First-principles data

compound	symmetry	observed	method	length of lattice vector a [Å]	lattice parameter c [Å]
WOCl₄ (tungsten tetrachloride oxide)	I4, No. 79	a = 8.48, c = 3.995 Å (crystal structure determination)	GGA-PBE	9.647	3.988